Simulation summary

Formula, Symmetry, Case, Method, Result, experimental value
Ga3PBi2, Imm2, -, DFT (PBEsol), cell parameter a 4.241 angstrom; b lattice parameter 12.77 angstrom; c-axis length 6.039 angstrom; ρ_calc 6.681 g cm⁻³; average nearest-neighbour interatomic distance 2.489 angstrom; shortest nearest-neighbor distance 2.357 angstrom, -
InScCdO4, R3m, -, DFT (PBE), cell parameter a 3.488 angstrom; c-axis length 28.19 angstrom; ρ_calc 5.636 g cm⁻³; average nearest-neighbour interatomic distance 2.132 angstrom; shortest nearest-neighbor distance 2.015 angstrom, -
Cr2WSi6, C222, -, DFT (PBEsol), cell parameter a 4.473 angstrom; b lattice parameter 7.699 angstrom; c-axis length 6.406 angstrom; ρ_calc 6.870 g cm⁻³; average nearest-neighbour interatomic distance 2.463 angstrom; shortest nearest-neighbor distance 2.433 angstrom, -
half-Heusler SnAuSc, -, -, r2SCAN meta-GGA, cell parameter a 6.464 angstrom, "a = 6.422 Å (MgAgAs type, X-ray powder diffraction)"
FeB, Pnma, -, DFT (PBEsol), cell parameter a 5.315 angstrom; b lattice parameter 2.941 angstrom; c-axis length 3.958 angstrom; ρ_calc 7.157 g cm⁻³; average nearest-neighbour interatomic distance 1.955 angstrom; shortest nearest-neighbor distance 1.793 angstrom, "a = 5.502, b = 2.948, c = 4.06 Å (300 K, diffraction, on the paper's own axes), density = 6.7 g/cm³ (orthorhombic)"
ZrHf2S3Se3, P3m1, "Sb on the S site (site 3 of 3), 1-in-12 replacement", PBE+D3(BJ), cell parameter a 3.677 angstrom; c-axis length 17.74 angstrom; mean distance between the dopant and its 3 nearest neighbours 2.900 angstrom; per-atom volume change ΔV/V0 0.467 %, -
ordered Mg0.5Zn0.5O, P3m1, -, DFT (PBEsol), cell parameter a 3.267 angstrom; c-axis length 5.129 angstrom; ρ_calc 4.261 g cm⁻³; average nearest-neighbour interatomic distance 1.973 angstrom; shortest nearest-neighbor distance 1.965 angstrom, -
TiPbO3, Amm2, -, DFT (PBE), cell parameter a 3.907 angstrom; b lattice parameter 5.699 angstrom; c-axis length 5.868 angstrom; ρ_calc 7.703 g cm⁻³; average nearest-neighbour interatomic distance 1.981 angstrom; mean interatomic distance between titanium and its 6 nearest neighbouring atoms 2.033 angstrom, TiPbO3 (P4mm): density = 7.78 g/cm³ (ceramic)
GaB3N2P2, Cm, -, DFT (PBEsol), cell parameter a 12.05 angstrom; b lattice parameter 2.884 angstrom; c-axis length 10.12 angstrom; ρ_calc 3.636 g cm⁻³; average nearest-neighbour interatomic distance 1.674 angstrom; β (conventional cell) 93.08 deg, -
Mo2GaC MAX phase, P63/mmc, under -0.75% of biaxial strain in the (0001) plane (on the ordered crystal's own axes), DFT (PBEsol), cell parameter a 3.013 angstrom; c-axis length 13.18 angstrom, "unstrained Mo2GaC (MAX phase, P63/mmc): a = 3.01, c = 13.18 Å"
AlGaNP, Pmm2, -, r2SCAN meta-GGA, cell parameter a 3.487 angstrom; b lattice parameter 3.537 angstrom; c-axis length 4.906 angstrom, -
GaP, -, -, DFT (PBEsol), cell parameter a 5.436 angstrom; ρ_calc 4.165 g cm⁻³; average nearest-neighbour interatomic distance 2.354 angstrom; mean interatomic distance between phosphorus and its 4 nearest neighbouring atoms 2.354 angstrom, "a = 5.45 Å (zincblende, table headed low temperature), density = 4.13 g/cm³ (theoretical density)"
vacancy-ordered double perovskite PtK2Br6, -, -, DFT (PBE), cell parameter a 10.54 angstrom; ρ_calc 4.273 g cm⁻³; average nearest-neighbour interatomic distance 2.774 angstrom; shortest nearest-neighbor distance 2.502 angstrom, "a = 10.38 Å (K2PtCl6 type (J1_1)), density = 4.66 g/cm³ (297 K)"
ZnCdSeS, Pmm2, "As on the S site, 1-in-8 replacement", DFT (PBE), cell parameter a 4.085 angstrom; b lattice parameter 4.128 angstrom; c-axis length 5.896 angstrom; mean distance between the dopant and its 4 nearest neighbours 2.519 angstrom; per-atom volume change ΔV/V0 0.777 %, -
Ga2InP3, P3m1, "Ge on the Ga site (site 1 of 2), 1-in-8 replacement", DFT (PBEsol), cell parameter a 3.973 angstrom; c-axis length 9.669 angstrom; mean distance between the dopant and its 4 nearest neighbours 2.413 angstrom; per-atom volume change ΔV/V0 0.992 %, -
WZrC, P3m1, "Y on the Zr site, 1-in-9 replacement", DFT (PBE), cell parameter a 3.150 angstrom; c-axis length 5.116 angstrom; mean distance between the dopant and its 3 nearest neighbours 2.383 angstrom; per-atom volume change ΔV/V0 1.019 %, -